Simulation summary

crystal; space group; method; total magnetic moment per atom [μB/atom]; experiment
nickel chromium selenide (Ni2CrSe4); Imma, #74; r2SCAN meta-GGA; 0.34; -
manganese vanadium selenide (Mn2VSe6); C2/m, #12; r²SCAN+rVV10; 0.79; -
Ba6Ge2Bi; Immm, #71; r2SCAN meta-GGA; 0.09; -
CeAuSb2; P4/nmm; r²SCAN+rVV10; 0.00; saturation moment per atom 0.41 μB (single crystal, in a saturating field, along c, saturation magnetization near 7 T along the easy c axis)